Simulation summary

PbCa₂H₆ (space group No. 164) / LAK (remark: doubtful: it includes the strain energy of another functional's geometry) / formation energy from the elements -0.29 eV atom⁻¹
CrMnBiO₆ (space group No. 102) / r²SCAN / highest spin moment of any atom 2.840 Bohr magnetons
rutile GeO₂ / MACE-MPA-0 (machine-learned potential) / total-energy difference E − E_P3221 6.74 meV/atom
ordered Hf₀.₂₅Zr₀.₇₅O₂ (space group No. 25), +3% equibiaxial strain in (010), other strain components zero / GGA-PBE / average nearest-neighbor distance 2.074 angstrom / minimum first-shell distance around O 2.062 angstrom / distance from oxygen to the furthest atom in its first coordination sphere 2.098 angstrom
AlInO₃ (space group No. 194), uniaxial strain ∥ [0001]: +1% / GGA-PBEsol (remark: without LO-TO splitting) / ω_max(Γ) 742 cm-1
InCa₃ (space group No. 225) / GGA-PBE / lowest Γ-point phonon frequency excluding acoustic modes (imaginary reported as negative) 80.39 cm-1
Mo₂WNbS₈ (space group No. 25), -3% (010) biaxial strain / GFN1-xTB (tight binding) (remark: doubtful: it relaxed to a cell whose proportions differ from the given one's by over 8%) / mean density of states in a window of roughly ±0.4 eV centred on EF 0.274 states/eV per atom / strain energy Es 18.34 meV/atom / mean biaxial stress (tension positive) -6.211 GPa
Al₂O₃ (space group No. 148), uniaxial strain ∥ [0001]: -1% / HSE / calculated lowest direct bandgap 7.786 eV; vs lab value: unstrained Al2O3 (corundum (alpha), R-3c): optical gap 8.8 eV (300 K, optical spectroscopy)
MoTi₃Si₈ (space group No. 21), -1% (001) biaxial strain / GGA-PBEsol / distance from silicon to the furthest atom in its first coordination sphere 3.178 angstrom / lattice strain Δd/d0 of the (001) planes 0.367 %
GaAl2 (space group P-3m1) / GGA-PBEsol / lowest Γ-point phonon frequency excluding acoustic modes (imaginary reported as negative) 70.21 cm-1
SnZrSr₂O₆ (space group No. 38) / BLYP (remark: doubtful) / calculated VBM–CBM gap 1.59 eV
TiMgO₃ (space group No. 99) / SCAN / mean atomic volume 12.3 Å3/atom; vs lab value: TiMgO3 (R-3): volume 10.26 Å³/atom (diffraction)
Ni₂CoIrSi₄ (space group No. 6), +3% (001) biaxial strain / GGA-PBEsol / mean atomic volume 12.8 Å3/atom
Cr2SbBr2I (space group Pmm2) / LDA / mean density of states in a window of roughly ±0.2 eV centred on EF 0.512 states/eV per atom / spin polarisation in the vicinity of the Fermi level 83.24 % / highest spin moment of any atom 3.722 Bohr magnetons
NbVS₄ (space group No. 10) / PET-OMat-S (machine-learned potential) (remark: without LO-TO splitting) / ω_max(Γ) 381 cm-1
VSn₁₁O₂₄ (space group No. 25) / GGA-PBE / ρ 6.574 g/cm^3 / average nearest-neighbor distance 2.004 angstrom / length of lattice vector a 7.381 angstrom / unit cell dimension b 10.50 angstrom / lattice parameter c 5.672 angstrom / mean first-shell distance at the Sn site 2.282 angstrom
NiPt₅Si₃ (space group No. 38), -3% (001) biaxial strain / revPBE / mean density of states in a window of roughly ±0.2 eV centred on EF 0.218 states/eV per atom
NbSiC₂ (space group No. 186) / GGA-PBE / formation energy from the elements 0.10 eV atom⁻¹
Ge₂As₂Te₅ (space group No. 164), uniaxial strain ∥ [112̄0]: +1% / rev-vdW-DF2 / length of lattice vector a 4.154 angstrom / lattice parameter c 16.61 angstrom / ρ 6.206 g/cm^3 / average nearest-neighbor distance 2.915 angstrom / minimum first-shell distance around Ge 2.957 angstrom / distance from germanium to the furthest atom in its first coordination sphere 2.990 angstrom; vs lab value: unstrained Ge2As2Te5 (trigonal, P-3m1): a = 4.084, c = 17.01 Å, density 6.3 g/cm³ (X-ray density)
CuNaH₂S₂ (space group No. 49) / GGA-PBE / formation energy from the elements -0.37 eV atom⁻¹
MoGePt (space group No. 107) / LAK (remark: doubtful) / mean density of states in a window of roughly ±0.2 eV centred on EF 0.191 states/eV per atom
Bi₂In₃Ag₃ (space group No. 6) / r²SCAN / length of lattice vector a 5.668 angstrom / unit cell dimension b 4.553 angstrom / lattice parameter c 7.908 angstrom / ρ 9.074 g/cm^3 / average nearest-neighbor distance 2.914 angstrom / lattice parameter β (conventional cell) 103.1 deg
ordered Ba₀.₅Sr₀.₅ZrO₃ (space group No. 123) / LDA / formation energy from the elements -3.86 eV atom⁻¹
ordered Ta₀.₂₅Nb₀.₇₅As₀.₅P₀.₅ (space group No. 8) / GGA-PBE / mean atomic volume 16.8 Å3/atom
SnZrTi₂O₈ (space group No. 82), uniaxial strain ∥ [001]: -2.4% / PET-OMAD-S+D3(BJ) (machine-learned potential) / mean atomic volume 10.3 Å3/atom
ZnCd₂Cl₆ (space group No. 164), uniaxial strain ∥ [112̄0]: +4.5% / GGA-PBE / calculated VBM–CBM gap 3.56 eV
ordered Sn₀.₁₂₅Si₀.₈₇₅ (space group No. 215), +1% equibiaxial strain in (001), other strain components zero / PBE0 / calculated lowest direct bandgap 1.531 eV
WAl₄C₅ (space group No. 166) / MACE-MPA-0 (machine-learned potential) / mean atomic volume 10.0 Å3/atom
beta-LiAsSe₂ / GGA-PBE / formation energy from the elements -0.56 eV atom⁻¹
Ir₂La (space group No. 227), uniaxial strain ∥ [110]: +1.2% / GGA-PBE / ρ 14.95 g/cm^3 / average nearest-neighbor distance 2.884 angstrom / minimum first-shell distance around Ir 2.731 angstrom / distance from iridium to the furthest atom in its first coordination sphere 2.768 angstrom / mean transverse strain ε_trans -0.377 %
AlCoRuTa (space group No. 99), -0.75% (001) biaxial strain / WC / calculated VBM–CBM gap 0.00 eV
matlockite-type PbFI / GGA-PBE / lowest Γ-point phonon frequency excluding acoustic modes (imaginary reported as negative) 32.66 cm-1 / direction-averaged optical dielectric constant 5.071 / n∞ (orientational average) 2.252